Q: What does LDA give for WS2 (tungsten(IV) sulfide) (P6_3/mmc) ((0001) plane strained biaxially by +2%, remaining dimensions unchanged)?
A: The computed energy gap is 0.84 eV.
In experiments on unstrained WS2 (P63/mmc), the band gap is 1.38 eV.

Q: What does HSE06@PBE give for MgZr2O5 (Cmcm) ((001) biaxial strain, ε = +0.75%)?
A: The computed energy gap is 6.36 eV.

Task: estimate the PET-OMat-S (machine-learned potential) result for filled skutterudite NaCo4Sb12.
Answer: longitudinal wave velocity of the polycrystalline aggregate 4.430 km/s, transverse elastic wave velocity in the polycrystal 2.572 km/s and Debye temperature (elastic) 300.1 K

Task: estimate the PBE result for TiWGa6 (C2/m).
Answer: cell volume per atom 15.6 Å^3/atom

Task: estimate the PBE result for PtZnGe2 (Pnnm).
Answer: D(E) averaged from about 0.2 eV below to about 0.2 eV above EF 0.330 states/eV per atom

Task: estimate the PBE result for Au2AgSn (P-6m2).
Answer: D(E) averaged from about 0.2 eV below to about 0.2 eV above EF 0.313 states/eV per atom and average vF 11.10 10⁵ m/s

Q: What does r2SCAN give for MnTa2O7 (Cm)?
A: The magnetic moment is 0.09 μB/atom.

Q: What does GFN1-xTB (tight binding) give for ordered Ge0.25Si0.75 (P3m1) ((0001) plane strained biaxially by +3%, remaining dimensions unchanged)?
A: The frequency of the lowest Γ-point optical mode (negative values denote imaginary frequencies) is 81.11 cm⁻¹.

Task: estimate the PBEsol result for cubic perovskite BaNbO3 (Pm-3m).
Answer: cell volume per atom 13.6 Å^3/atom
Measurements on it find a volume of 13.18 Å³/atom (diffraction).

Q: What does PBE give for Fe9Pt2Ge (Cmmm) (-1% uniaxial strain along [100])?
A: The magnetic moment is 1.92 μB/atom.

Task: estimate the LDA result for GaBN2 (R3m) (remark: doubtful: it includes the strain energy of another functional's geometry).
Answer: formation energy from the elements -0.81 eV per atom

Q: What does PBEsol give for a 2D form of WSSe (remark: doubtful)?
A: The ionisation energy is 5.81 eV.

Task: estimate the PBEsol result for pyrochlore lutetium dititanate.
Answer: computed min. direct gap 2.605 eV

Q: What does HSE06+D3(BJ)-ATM give for Ba2ScTaO6 (P4/mmm)?
A: The computed energy gap is 2.40 eV.
In experiments on Ba2ScTaO6 (Fm-3m), the band gap is 4.66 eV (powder, diffuse reflectance).

Task: estimate the PBEsol result for IrNi5Cu2Al8 (Cmmm) ((001) biaxial strain, ε = -1%).
Answer: cell volume per atom 12.1 Å^3/atom

Task: estimate the MACE-MPA-0 (machine-learned potential) result for HfTiN2 (Pmmn).
Answer: arithmetic mean of the Voigt and Reuss shear moduli 163.4 GPa, modulus of elasticity (Hill average) 409.0 GPa, VRH Poisson's ratio 0.251, longitudinal wave velocity of the polycrystalline aggregate 7.027 km/s, transverse elastic wave velocity in the polycrystal 4.050 km/s and Debye temperature (elastic) 609.5 K